Calculated properties

Compound & Symmetry & System & Functional & Remark & Result & experiment \\
\hline
InCuSrS3 & Cmcm, orthorhombic & In_Sr⁰ defect, calculated in a cell of 36 atoms & HSE & - & calculated max. energy gap near EF 1.097 eV; calculated HOMO-LUMO energy gap ΔEHL 0.000 eV & - \\
PtHf2Se4Te2 & Cm, monoclinic & sheet, N = 2 layers & SCAN & doubtful & CBM depth below vacuum 4.56 eV & - \\
HfZrNb2Si2 & I4mm & (100) surface, 7.6 Å film & rev-vdW-DF2 & doubtful: it includes the strain energy of another functional's geometry & surface energy γ 2.61 J/m^2 & - \\
Sn6Rh4La & I-42m, tetragonal & (001) slab, 4.8 Å slab & r²SCAN & - & surface energy γ 1.07 J/m^2 & - \\
Sn2Al3CoY3 & P-62m, hexagonal & (10-10) slab, 6.2 Å slab & r²SCAN & - & mean nearest-neighbour distance 2.741 Å; height difference between the highest and lowest nuclei in the film 4.676 Å; shortest interatomic distance d_min 2.581 Å & - \\
Y3PSb2 & I4/mmm, tetragonal & (100) slab, 4.2 Å slab & WC & - & calculated lowest direct band-gap energy E_dir 0.899 eV & - \\
ordered Hf0.5Zr0.5TaSi & I4mm, tetragonal & (100) slab, 3.8 Å slab & rev-vdW-DF2 & doubtful: it includes the strain energy of another functional's geometry & surface energy γ 2.60 J/m^2 & - \\
ZnGeN2 & R3m & - & HSE & - & calculated lowest direct band-gap energy E_dir 0.528 eV & ZnGeN2 (Pna21): band gap = 3.2 eV (powder, diffuse reflectance at room temperature) \\